Calculated properties

L12 HfRh3, biaxially strained by -3.6% in the (001) plane; r2SCAN+SOC; calculated energy band gap 0.0 eV [observed: unstrained HfRh3 (Cu3Au type, Pm-3m): band gap 0 eV (a metal, no gap)]
L10 NiFe in P4/mmm, biaxially strained by -1% in the (001) plane; PBE; cell volume per atom 11 Å³/atom [observed: unstrained NiFe (P4/mmm): volume 11.49 Å³/atom (diffraction)]